Simulation summary

Within RPBE, V3ZrSi4 [#6] (on the lattice of ZrTi3Si4) is found to have an average DOS within approximately ±0.2 eV of the Fermi level of 0.901 states/eV per atom.
Within DFT (PBE), CoNiGeSi [P21] (+2% biaxial strain in the (001) plane) is found to have an average DOS within approximately ±0.2 eV of the Fermi level of 0.470 states/eV per atom.
Nb2MoHfN4 [#25] (on the lattice of HfZrNb2N4) was studied in DFT (PBE), where its average DOS within approximately ±0.2 eV of the Fermi level equals 0.215 states/eV per atom.
SiC [#194] was studied in DFT (PBEsol), where its average DOS within approximately ±0.2 eV of the Fermi level equals 0.113 states/eV per atom and its ΔE (vs. P3m1 phase) equals 707.2 meV atom⁻¹.
Within DFT (PBEsol), RhLaSi3 [#107] (on the lattice of LaRhGe3) is found to have an average DOS within approximately ±0.2 eV of the Fermi level of 0.367 states/eV per atom, an orientationally averaged unscreened plasma frequency of 3.866 eV, a free-carrier plasma energy in the ab plane of 3.950 eV, an unscreened plasma frequency along c of 3.692 eV, a ρ × λ (directional average) of 18.59 10⁻¹⁶ Ω m² and a ρλ figure of merit for basal-plane transport of 18.26 10⁻¹⁶ Ω m².
NiCoMoSi3 [#160] (+1.6% biaxial strain in the (0001) plane) was studied in r2SCAN meta-GGA, where its average DOS within approximately ±0.2 eV of the Fermi level equals 0.752 states/eV per atom.
Within DFT (PBEsol), Al5CuRu4 [#187] is found to have an average DOS within approximately ±0.2 eV of the Fermi level of 0.491 states/eV per atom.
Within r2SCAN meta-GGA, cubic ZrN is found to have an average DOS within approximately ±0.2 eV of the Fermi level of 0.322 states/eV per atom and an average electron speed at the Fermi level of 10.52 10⁵ m/s.
Within DFT (PBE), NiCuRu2 [#47] is found to have an average DOS within approximately ±0.2 eV of the Fermi level of 1.236 states/eV per atom and an average electron speed at the Fermi level of 3.174 10⁵ m/s.
ReWSSe3 [#156] was studied in r2SCAN meta-GGA, where its average DOS within approximately ±0.2 eV of the Fermi level equals 0.399 states/eV per atom, its near-E_F spin polarization equals 69.58 % and its max. atomic spin moment m_s equals 0.832 Bohr magnetons.
Within DFT (PBE), Mg2Ca3 [#127] (remark: doubtful) is found to have an average DOS within approximately ±0.2 eV of the Fermi level of 0.995 states/eV per atom.
Within DFT (PBE), VSnGe2 [#25] (on the lattice of SnSiGe2) is found to have an average DOS within approximately ±0.2 eV of the Fermi level of 0.946 states/eV per atom, an average electron speed at the Fermi level of 1.943 10⁵ m/s, a near-E_F spin polarization of 51.80 % and a max. atomic spin moment m_s of 1.091 Bohr magnetons.
Within DFT-LDA, Ti [#191] (+0.5% uniaxial strain along [11-20]) is found to have an average DOS within approximately ±0.2 eV of the Fermi level of 1.036 states/eV per atom and an average electron speed at the Fermi level of 2.195 10⁵ m/s.
AlBi2CuSe5 [#156] was studied in DFT (PBE), where its average DOS within approximately ±0.2 eV of the Fermi level equals 0.071 states/eV per atom.
A sheet of CdCu3O4 was studied in WC, where its average DOS within approximately ±0.2 eV of the Fermi level equals 0.298 states/eV per atom.
Within r2SCAN meta-GGA, RuCoNiGe6 [P3m1] is found to have an average DOS within approximately ±0.2 eV of the Fermi level of 0.418 states/eV per atom.
Within LAK, TaN [#194] is found to have an average DOS within approximately ±0.2 eV of the Fermi level of 0.119 states/eV per atom.
Within DFT (PBEsol), cubic perovskite FeLaO3 (at 2 GPa) is found to have an average DOS within approximately ±0.2 eV of the Fermi level of 0.422 states/eV per atom, a near-E_F spin polarization of -50.95 % and a max. atomic spin moment m_s of 2.920 Bohr magnetons. In the lab, FeLaO3 (orthorhombic perovskite, Pnma) at ambient pressure shows an ordered moment of 4.6 μB (for Fe).
Within r2SCAN meta-GGA, BAlSb2 [#160] is found to have an average DOS within approximately ±0.2 eV of the Fermi level of 0.018 states/eV per atom.
TlSe [#194] (started as wurtzite) was studied in MS2, where its average DOS within approximately ±0.2 eV of the Fermi level equals 0.509 states/eV per atom and its average electron speed at the Fermi level equals 5.585 10⁵ m/s.
Within DFT (PBE), CoNiAl2 [P2/m] is found to have an average DOS within approximately ±0.2 eV of the Fermi level of 0.695 states/eV per atom, an average electron speed at the Fermi level of 3.392 10⁵ m/s, a near-E_F spin polarization of -37.79 % and a max. atomic spin moment m_s of 0.737 Bohr magnetons.
Co3La2 [#64] (+2% biaxial strain in the (001) plane, other dimensions held) was studied in DFT (PBE), where its average DOS within approximately ±0.2 eV of the Fermi level equals 1.029 states/eV per atom, its near-E_F spin polarization equals -28.08 %, its max. atomic spin moment m_s equals 0.956 Bohr magnetons, its elastic strain energy equals 6.952 meV atom⁻¹ and its average in-plane stress (tensile positive) equals 2.850 GPa. When unstrained Co3La2 (Cmce) is measured, the ordered moment is 0.35 μB (powder, for Co, neutron diffraction).
BiAuS2 [#156] was studied in PBEsol+D3(BJ), where its average DOS within approximately ±0.2 eV of the Fermi level equals 0.262 states/eV per atom and its average electron speed at the Fermi level equals 5.261 10⁵ m/s.
ordered Sn0.125Ge0.875 [#8] was studied in TPSS, where its average DOS within approximately ±0.2 eV of the Fermi level equals 0.036 states/eV per atom.